Computed values

## Ta5As4 (I4/m), (110) surface, 20.8 Å film
DFT-PBE results
density of electronic states g(E) within roughly 0.2 eV on either side of the Fermi level: 0.407 states/eV per atom

## KAuCl4 (100) (I4/mcm, tetragonal), film 3.5 angstroms in thickness
DFT (LDA) results
mean nearest-neighbour (NN) spacing: 2.410 Å
slab thickness d between the centres of the outermost atoms: 2.286 Å
shortest interatomic contact: 2.286 Å

## orthorhombic MnP (Pnma, orthorhombic)
DFT-PBE results
density of electronic states g(E) within roughly 0.2 eV on either side of the Fermi level: 0.519 states/eV per atom
spin polarisation of the electronic states near the Fermi level: -49.69 %
highest spin magnetic moment among all atomic sites: 1.434 μB
experiment: ordered moment 1.29 μB (for Mn, roughly, in the ferromagnetic phase)

## ordered Hg0.4Zn0.6S0.8Se0.2 (Imm2, orthorhombic)
DFT-PBEsol results
remark: without LO-TO splitting
top zone-centre optical mode: 305 cm^-1

## RhAsI (P3m1, trigonal)
DFT-r2SCAN results
remark: doubtful: it includes the strain energy of another functional's geometry
enthalpy of formation: -0.26 eV per atom

## B1 PbTe, Hg_Pb, sublattice concentration 1/16
DFT-r2SCAN results
a: 6.514 Å
average distance from the dopant site to its 6 nearest neighbors: 3.185 Å
ΔV/V (per-atom volumes): -1.042 %

## LiSbTe2 (10-10) (P-3m1, trigonal), film 7.4 angstroms in thickness
DFT-r2SCAN results
remark: doubtful: it includes the strain energy of another functional's geometry
specific surface energy: 0.22 J m-2

## MnPt3, (111) film, about 9 Å thick, with Mo for the outermost Mn
DFT-PBEsol results
WF: 5.53 eV

## Hf3SnSe2S6 (C2/m, monoclinic)
r²SCAN+rVV10 results
enthalpy of formation: -1.44 eV per atom

## TiMo (010) (Cmmm, orthorhombic), film 11.5 angstroms in thickness
DFT (LDA) results
density of electronic states g(E) within roughly 0.2 eV on either side of the Fermi level: 1.128 states/eV per atom

## Sn2Ge2H, atomically thin sheet
DFT (LDA) results
density of electronic states g(E) within roughly 0.2 eV on either side of the Fermi level: 0.021 states/eV per atom

## Zr3Ge3N8 (R-3m, rhombohedral), V_Zr⁰ (4-fold site), calculated in a cell of 28 atoms
optB88-vdW results
theoretical max. energy gap near EF: 1.213 eV
theoretical E_gap (HOMO-LUMO): 0.229 eV

## Li2PtH4 (I4/mmm, tetragonal), V_Pt⁰, relative to the pure elements, supercell of 28 atoms
DFT-r2SCAN results
formation enthalpy: 3.03 eV

## YHf2B6 (R-3m)
PET-OMAD-S (machine-learned potential) results
vt (polycrystal): 4.600 km s⁻¹
elastic Debye temperature θD: 689.5 K

## Sr2F3Cl (R3m)
PBE+D3(BJ) results
remark: doubtful: it includes the strain energy of another functional's geometry
enthalpy of formation: -3.62 eV per atom

## ordered W0.5Mo0.5O3 (Pmc2_1, orthorhombic)
DFT-PBE results
harmonic average of the effective mass of holes over crystal directions: 1.739 mₑ

## arsenopyrite FeAsS (100), film 15.6 angstroms in thickness
DFT-r2SCAN results
remark: doubtful
conduction band minimum below the vacuum level: 4.84 eV

## ordered Al1.5Ga0.5O3 (Cm, monoclinic), Ge_Al (site 3 of 3), sublattice concentration 1/12
DFT-r2SCAN results
a: 11.96 Å
cell parameter along the b axis: 2.949 Å
c lattice constant: 5.761 Å
average distance from the dopant site to its 4 nearest neighbors: 1.879 Å
ΔV/V (per-atom volumes): 1.560 %

## RuCoPdNiSi8 (Cm, monoclinic)
WC results
remark: doubtful: it includes the strain energy of another functional's geometry
enthalpy of mixing ΔH_mix from the Cm end members RuCo2NiSi8 and RuPd2NiSi8: 2.446 meV/atom

## cinnabar CdTe (10-10) (P3_121, trigonal), film 17.0 angstroms in thickness
PBE+D3 results
ionization potential: 4.65 eV
experiment: CdTe (F-43m): ionisation energy 5.72 eV

## GeTe (10-10) (P6_3/mmc, hexagonal), film 18.4 angstroms in thickness
PW91 results
remark: doubtful
density of electronic states g(E) within roughly 0.2 eV on either side of the Fermi level: 0.175 states/eV per atom

## ScInGa2O6 (P-3m1), (10-10) surface, 5.7 Å film
DFT-PBE results
ionization potential: 6.76 eV

## InAl2P2As (P3m1, trigonal), Cd_In, 11.1% Cd substitution
DFT-r2SCAN results
theoretical max. energy gap near EF: 0.954 eV
theoretical E_gap (HOMO-LUMO): 0.000 eV

## tetragonal BaFe2As2 (I4/mmm), (101) surface, 3.8 Å film
DFT-PBE results
remark: doubtful
density of electronic states g(E) within roughly 0.2 eV on either side of the Fermi level: 1.015 states/eV per atom

## ordered Cd0.5Mg0.125Zn0.375Se0.375Te0.625 (Pm, monoclinic)
PET-OMat-S (machine-learned potential) results
bulk modulus K: 40 GPa

## K2PbPCl (Cmmm, orthorhombic)
DFT (LDA) results
remark: without LO-TO splitting
top zone-centre optical mode: 342 cm^-1

## Ti2CrN3 (P-3m1, trigonal), W_Ti, 25% W substitution
DFT-HSE06 results
net spin magnetic moment per cell: 4.891 μB
highest spin magnetic moment among all atomic sites: 2.772 μB

## corundum-type Ti2O3 (0001), film 9.3 angstroms in thickness
DFT-PBEsol results
density of electronic states g(E) within roughly 0.2 eV on either side of the Fermi level: 1.044 states/eV per atom

## zincblende InP (110), film 4.2 angstroms in thickness
DFT-PBE results
conduction band minimum below the vacuum level: 3.58 eV
experiment: electron affinity 4.38 eV (single crystal, (110) face, photoelectric threshold minus gap)

## Sn (P63/mmc), (0001) surface, 3.8 Å film, hydrogen-capped
DFT-PBE results
ionization potential: 4.97 eV

## MnReGe2 (P2_1, monoclinic)
DFT-r2SCAN results
remark: doubtful: it includes the strain energy of another functional's geometry
enthalpy of formation: 0.02 eV per atom

## TiIrO4 (P21/c), (010) surface, 4.6 Å film
DFT-PBEsol results
density of electronic states g(E) within roughly 0.2 eV on either side of the Fermi level: 0.814 states/eV per atom